First-principles data

According to PET-OMAD-S (machine-learned potential), geikielite (MgTiO3) (space group R-3) has a C44 of 82.15 GPa, a Poisson's ratio (Voigt–Reuss–Hill average) of 0.278, a longitudinal wave velocity of the polycrystalline aggregate of 8.535 km s⁻¹, an aggregate shear-wave velocity V_S of 4.734 km s⁻¹ and a Debye temperature from elastic constants of 724.0 K. Experiment gives it a longitudinal speed of sound of 8.38 km/s (ilmenite structure, polycrystal), a transverse speed of sound of 4.49 km/s (ilmenite structure, polycrystal) and a Debye temperature of 687 K (from elastic constants, from the density and sound velocities measured by Liebermann).